Calculated properties

tetragonal HfVSb in I4/mmm, (110) in-plane biaxial strain of +1% by r2SCAN → volume 19.5 Å³/atom
tetragonal Ta4Fe2NiPdSn4 in I-4 by MACE-MPA-0 (machine-learned potential) → volume 18.1 Å³/atom
orthorhombic C3H3IO2 in Cmce, at 0.5 GPa by r2SCAN+D3(BJ) → volume 12.8 Å³/atom; vs measured: C3H3IO2 (Cmce) at ambient pressure: volume 13.97 Å³/atom (213 K, diffraction)
tetragonal Nb2VPd12 in I4/m by SevenNet-0 (machine-learned potential) → volume 15.5 Å³/atom